A7 Sb by DFT-PBEsol -> density 6.769 g/cm³, mean distance to the nearest neighbour 2.931 Å, lattice constant a 4.327 Å, lattice constant c 11.05 Å, shortest distance from Sb to another atom 2.931 Å [measured: density = 6.7 g/cm³ (antimony, A7 (arsenic type)), a = 4.307, c = 11.273 Å (A7, 299 K)]
orthorhombic SnHfSrCaO$_{6}$ in Pmmm, #47 by DFT-r2SCAN -> density 6.421 g/cm³, mean distance to the nearest neighbour 2.196 Å, lattice constant a 4.083 Å, lattice constant b 5.737 Å, lattice constant c 5.750 Å, mean distance from the Ca site to its 12 nearest neighbours 2.870 Å
trigonal AlInN$_{2}$ in P3m1, #156 by DFT-PBE -> density 5.318 g/cm³, mean distance to the nearest neighbour 1.967 Å, lattice constant a 3.336 Å, lattice constant c 5.500 Å, mean distance from the In site to its 4 nearest neighbours 2.137 Å
hexagonal AlBNAs in P-6m2, #187 by r²SCAN+D3(BJ) -> density 3.129 g/cm³, mean distance to the nearest neighbour 1.868 Å, lattice constant a 3.236 Å, lattice constant c 7.416 Å, mean distance from the As site to its 3 nearest neighbours 1.868 Å
trigonal NiPtFe in P3m1, #156 by DFT-PBEsol -> density 13.62 g/cm³, mean distance to the nearest neighbour 2.512 Å, lattice constant a 2.640 Å, lattice constant c 6.254 Å, mean distance from the Pt site to its 12 nearest neighbours 2.646 Å
WSe3 in Pm-3m by DFT-r2SCAN -> density 5.883 g/cm³, mean distance to the nearest neighbour 2.458 Å, lattice constant a 4.916 Å, shortest distance from W to another atom 2.458 Å
trigonal Pb$_{3}$Hf$_{3}$C$_{4}$Ge$_{2}$ in P3m1, #156 by r²SCAN+rVV10 -> density 9.462 g/cm³, mean distance to the nearest neighbour 2.284 Å, lattice constant a 3.606 Å, lattice constant c 21.04 Å, mean distance from the Hf site to its first shell of neighbours 2.167 Å
ScInS3 in Cm by DFT-PBE -> density 3.778 g/cm³, mean distance to the nearest neighbour 2.537 Å, lattice constant a 13.68 Å, lattice constant b 3.804 Å, lattice constant c 9.017 Å, β of the conventional cell 106.4 °
orthorhombic ZrGe$_{2}$O$_{6}$ in C222, #21 by DFT-PBE -> density 3.082 g/cm³, mean distance to the nearest neighbour 1.787 Å, lattice constant a 5.513 Å, lattice constant b 10.31 Å, lattice constant c 6.300 Å, mean distance from the Zr site to its 4 nearest neighbours 1.946 Å
cubic Ag in Im-3m, #229 by DFT-PBEsol -> density 10.69 g/cm³, mean distance to the nearest neighbour 2.792 Å, lattice constant a 3.224 Å, mean distance from the Ag site to its 8 nearest neighbours 2.792 Å [measured: Ag (Fm-3m): density = 10.5 g/cm³ (pure)]
NiAs-type BiNi in P6$_{3}$/mmc, #194 by DFT-PBEsol -> density 11.77 g/cm³, mean distance to the nearest neighbour 2.641 Å, lattice constant a 4.110 Å, lattice constant c 5.163 Å, mean distance from the Bi site to its 6 nearest neighbours 2.701 Å [measured: a = 4.078, c = 5.371 Å (NiAs type)]
orthorhombic AlB$_{2}$Sb$_{3}$ in Cmcm, #63 by rev-vdW-DF2 -> density 4.575 g/cm³, mean distance to the nearest neighbour 2.226 Å, lattice constant a 3.914 Å, lattice constant b 21.05 Å, lattice constant c 7.293 Å, mean distance from the Sb site to its first shell of neighbours 2.195 Å
orthorhombic PbZrTe$_{4}$ in Cmc2$_{1}$, #36 by PBE+D3(BJ) -> density 7.228 g/cm³, mean distance to the nearest neighbour 2.878 Å, lattice constant a 4.044 Å, lattice constant b 15.92 Å, lattice constant c 11.55 Å, mean distance from the Pb site to its 4 nearest neighbours 2.978 Å
tetragonal ZrTa$_{2}$C$_{3}$ in I4/mmm, #139 by DFT-PBEsol -> density 11.79 g/cm³, mean distance to the nearest neighbour 2.226 Å, lattice constant a 3.193 Å, lattice constant c 13.51 Å, mean distance from the Ta site to its 6 nearest neighbours 2.249 Å
trigonal AuInSb$_{2}$ in P3m1, #156 by DFT-PBEsol -> density 7.439 g/cm³, mean distance to the nearest neighbour 2.694 Å, lattice constant a 4.283 Å, lattice constant c 7.802 Å, mean distance from the Au site to its 4 nearest neighbours 2.666 Å
tetragonal Zr$_{3}$HfO$_{8}$ in I-42m, #121 by DFT-PBE -> density 7.000 g/cm³, mean distance to the nearest neighbour 2.071 Å, lattice constant a 5.111 Å, lattice constant c 21.07 Å
cubic PbCsI$_{3}$ in Pm-3m, #221 by DFT-PBEsol -> density 4.922 g/cm³, mean distance to the nearest neighbour 3.379 Å, lattice constant a 6.242 Å, mean distance from the I site to its 2 nearest neighbours 3.121 Å [measured: a = 6.289 Å (cubic perovskite)]
tetragonal SnSe$_{2}$ in I-42d, #122 by DFT-r2SCAN -> density 4.723 g/cm³, mean distance to the nearest neighbour 2.548 Å, lattice constant a 6.083 Å, lattice constant c 10.52 Å, mean distance from the Se site to its 2 nearest neighbours 2.548 Å [measured: SnSe2 (trigonal, P-3m1): density = 6.01 g/cm³]
RuCoNi2 in C2/m by DFT (LDA) -> density 10.67 g/cm³, mean distance to the nearest neighbour 2.460 Å, lattice constant a 8.224 Å, lattice constant b 2.502 Å, lattice constant c 4.263 Å, β of the conventional cell 100.3 °
rock-salt InAs in Fm-3m, #225 by DFT-PBEsol -> density 6.966 g/cm³, mean distance to the nearest neighbour 2.828 Å, lattice constant a 5.656 Å, mean distance from the As site to its 8 nearest neighbours 3.121 Å [measured: InAs (cubic, F-43m): density = 5.667 g/cm³ (300 K)]
hexagonal AlInZn$_{4}$O$_{7}$ in P6$_{3}$/mmc, #194 by DFT-PBE -> density 5.507 g/cm³, mean distance to the nearest neighbour 1.978 Å, lattice constant a 3.288 Å, lattice constant c 33.20 Å, mean distance from the Al site to its 5 nearest neighbours 1.899 Å [measured: a = 3.277, c = 32.72 Å ((1,4)-type)]
Cu2TeSe in P-6m2 by DFT-PBE -> density 7.272 g/cm³, mean distance to the nearest neighbour 2.643 Å, lattice constant a 4.049 Å, lattice constant c 5.366 Å, mean distance from the Te site to its 6 nearest neighbours 2.719 Å
cubic GaMn$_{3}$N in Pm-3m, #221 by DFT (LDA) -> density 8.192 g/cm³, mean distance to the nearest neighbour 2.000 Å, lattice constant a 3.693 Å, mean distance from the Ga site to its 12 nearest neighbours 2.612 Å [measured: a = 3.898 Å (perovskite)]
trigonal SnGe$_{3}$O$_{8}$ in P3m1, #156 by DFT-PBE -> density 2.776 g/cm³, mean distance to the nearest neighbour 1.747 Å, lattice constant a 5.790 Å, lattice constant c 9.573 Å, mean distance from the Ge site to its 4 nearest neighbours 1.740 Å
orthorhombic Nb$_{2}$TiHfN$_{4}$ in Pmm2, #25 by DFT-PBEsol -> density 9.332 g/cm³, mean distance to the nearest neighbour 2.176 Å, lattice constant a 2.989 Å, lattice constant b 5.400 Å, lattice constant c 5.162 Å, mean distance from the Ti site to its 6 nearest neighbours 2.181 Å
monoclinic AgNiSe$_{2}$S$_{2}$ in P2/m, #10 by DFT-PBEsol -> density 5.891 g/cm³, mean distance to the nearest neighbour 2.313 Å, lattice constant a 4.979 Å, lattice constant b 3.730 Å, lattice constant c 5.899 Å, β of the conventional cell 90.66 °
trigonal PbSiCSn in P3m1, #156 by DFT (LDA) -> density 7.678 g/cm³, mean distance to the nearest neighbour 2.349 Å, lattice constant a 3.257 Å, lattice constant c 17.23 Å, mean distance from the Pb site to its first shell of neighbours 3.100 Å
cubic Ga$_{3}$Y in Pm-3m, #221 by DFT-r2SCAN -> density 6.465 g/cm³, mean distance to the nearest neighbour 3.002 Å, lattice constant a 4.246 Å, mean distance from the Y site to its 12 nearest neighbours 3.002 Å
Si by DFT-r2SCAN -> density 2.318 g/cm³, mean distance to the nearest neighbour 2.355 Å, lattice constant a 5.440 Å, mean distance from the Si site to its 4 nearest neighbours 2.355 Å [measured: density = 2329 kg/m³ (diamond cubic, 298 K), a = 5.431 Å (300 K, bulk)]
Tl2ZnI4 in P21 by DFT-PBE -> density 5.397 g/cm³, mean distance to the nearest neighbour 2.890 Å, lattice constant a 7.981 Å, lattice constant b 8.315 Å, lattice constant c 9.551 Å, β of the conventional cell 107.6 ° [measured: a = 7.661, b = 7.971 Å (diffraction, on the paper's own axes)]
NbTiGeSi3 in C2 by DFT-PBE -> density 5.528 g/cm³, mean distance to the nearest neighbour 2.577 Å, lattice constant a 4.871 Å, lattice constant b 8.428 Å, lattice constant c 4.988 Å, β of the conventional cell 119.1 °
rhombohedral NbZrHf$_{2}$O$_{8}$ in R3m, #160 by DFT-r2SCAN -> density 8.645 g/cm³, mean distance to the nearest neighbour 2.176 Å, lattice constant a 3.565 Å, lattice constant c 35.04 Å, mean distance from the Nb site to its 8 nearest neighbours 2.166 Å